Computed values

sulphur [R-3m] by PBEsol+D3 → cell volume per atom 20.1 A^3/atom [expt.: S (Fddd): volume = 25.32 Å³/atom (diffraction)]